optPBE-vdW predicts that Ta3Pd [No. 223] has a volume of 17.6 Å³ per atom. HSE gives MgCd2S3 [No. 156] a ΔHf of -1.05 eV/atom. r²SCAN predicts that La10PN [No. 10] has a volume of 34.5 Å³ per atom. GFN1-xTB (tight binding) gives In2Ga4AlN7 [Imm2] a volume of 13.9 Å³ per atom. BEEF-vdW gives Ba2PtH4 [I4/mmm] a calculated min. direct gap of 1.899 eV. PBEsol+SOC gives Ba2V2Se2OF2 [No. 139] (remark: not the ground state) a density of states N(E) averaged over approximately EF ± 0.2 eV of 0.593 states/eV per atom, a largest local magnetic moment (spin contribution) of 2.097 μB and a largest magnitude of the atomic orbital moment μL of 0.011 μB. HISS gives D03 Fe3Si (-0.8% uniaxial deformation along [001]) (remark: doubtful; without LO-TO splitting) a highest phonon wavenumber at q = 0 (without LO–TO splitting) of 318 cm⁻¹. vdW-DF-cx gives MnVSe4 [No. 10] a density of states N(E) averaged over approximately EF ± 0.4 eV of 0.585 states/eV per atom, a spin polarisation in the vicinity of the Fermi level of 38.99 % and a largest local magnetic moment (spin contribution) of 3.010 μB. GGA-PBEsol predicts that Sc2NiP [No. 38] (remark: without LO-TO splitting) has a highest phonon wavenumber at q = 0 (without LO–TO splitting) of 338 cm⁻¹. HSE predicts that RhAsSe [No. 198] (+1.5% (111) biaxial strain, out-of-plane dimension fixed) has a calculated min. direct gap of 1.888 eV. N12 gives InAuCu2Sn8 [No. 139] a density of states N(E) averaged over approximately EF ± 0.4 eV of 0.433 states/eV per atom. rVV10 predicts that TiGeSn2S4Se4 [No. 1] (remark: doubtful: it relaxed to a cell whose proportions differ from the given one's by over 8%) has a density of states N(E) averaged over approximately EF ± 0.4 eV of 0.256 states/eV per atom, a GH of 14.99 GPa, a Hill-averaged Young's modulus of 38.87 GPa, a Γ-point frequency of the computational cell's topmost phonon branch of 393.7 cm⁻¹, a mixing enthalpy with respect to Cm GeSnS2Se2 and Cm TiSnS2Se2 of 0.287 meV atom⁻¹ and a Poisson's ratio νH in the Hill approximation of 0.297. MS0 predicts that CsI [No. 225] has a volume of 59.8 Å³ per atom. Experimentally, CsI (Pm-3m) has a volume of 47.62 Å³/atom (diffraction). HSE gives MgCdO2 [R3m] (+3.6% biaxial strain in the (0001) plane) a calculated min. direct gap of 2.175 eV. rVV10 predicts that ordered In0.5Ga0.5S0.25Te0.75 [No. 156] has a volume of 31.9 Å³ per atom. GGA-PBEsol gives Ca4Bi2O [I4/mmm] (+2.25% shear strain between [001] and [110]) an energy relative to the unstrained structure of 0.999 meV atom⁻¹ and a shear stress of 0.554 GPa. r²SCAN predicts that YRhIn2 [No. 63] has a unit-cell edge length a of 4.382 Å, a length of lattice vector b of 10.18 Å, a unit cell dimension c of 7.765 Å, a mass density of 8.086 g/cm3, an average nearest-neighbor distance of 2.777 Å and a d_min(Y–first shell) of 2.873 Å. HSE12s gives Sn2S3 [No. 12] a calculated band gap Eg of 0.00 eV. Experimentally, Sn2S3 (Pnma) has a band gap of 1.09 eV. PET-OMat-S (machine-learned potential) predicts that TaGeAs [No. 107] has a GH of 99.74 GPa, a Hill-averaged Young's modulus of 241.0 GPa, a c11 of 233.6 GPa, a c12 of 88.84 GPa, a c13 of 78.85 GPa and a c33 of 279.7 GPa. PET-MAD-S 1.6 (machine-learned potential) predicts that FrKBr2 [R-3m] has a ΔHf of -2.00 eV/atom. GGA-PBEsol predicts that orthorhombic NiGe [Pnma] (+2% uniaxial strain along [001], other dimensions held) has a lowest ω_opt(Γ) (< 0 if imaginary) of 102.0 cm⁻¹. GGA-PBEsol predicts that Fe5Al4Si [No. 123] (-3% (110) biaxial strain) has a lowest ω_opt(Γ) (< 0 if imaginary) of 109.0 cm⁻¹. HSE gives SrO2 [No. 63] (using the CaO2 cell parameters) an average nearest-neighbor distance of 1.766 Å and a mean bond length between the Sr site and its 8 nearest neighbours of 2.405 Å. r²SCAN gives YSeF [No. 187] a lowest ω_opt(Γ) (< 0 if imaginary) of 139.8 cm⁻¹, a directionally averaged lattice thermal conductivity κL at room temperature of 8.271 W m⁻¹ K⁻¹, a phonon thermal conductivity κph in the plane normal to c at room temperature of 8.065 W m⁻¹ K⁻¹, a lattice thermal conductivity in the c direction at room temperature of 8.683 W m⁻¹ K⁻¹ and an average lattice thermal conductivity of the isotopically pure crystal at room temperature of 8.519 W m⁻¹ K⁻¹. mBJ predicts that Ba4Se3Te [Pmmm] has a calculated band gap Eg of 2.66 eV. PBEsol0 predicts that K6O2S [No. 162] (under 6 GPa) has a calculated band gap Eg of 3.64 eV. GGA-PBEsol gives MgZn4HgSe4Te2 [No. 8] a ΔHf of -0.58 eV/atom. HSE gives V2CuC [No. 166] (using the V2RhC cell parameters) a calculated band gap Eg of 0.00 eV. r²SCAN predicts that V2Au [No. 12] (-1.6% uniaxial deformation along [001]) has a lowest ω_opt(Γ) (< 0 if imaginary) of 96.99 cm⁻¹. PBEsol+DMFT gives TiAg [No. 51] a highest long-lived on-site d-electron moment in the paramagnetic (PM) phase of 0.660 μB, a maximum instantaneous local moment of a d shell of 1.794 μB and a mass enhancement factor of 1.635. v2-sregTM predicts that Mg3Zn2Cu [Cmmm] (on the lattice of Mg3Au2Cu) has a density of states N(E) averaged over approximately EF ± 0.2 eV of 0.298 states/eV per atom. LDA gives Ag2HgGeTe4 [No. 82] (+1.5% (001) biaxial strain, out-of-plane dimension fixed) a calculated band gap Eg of 0.00 eV.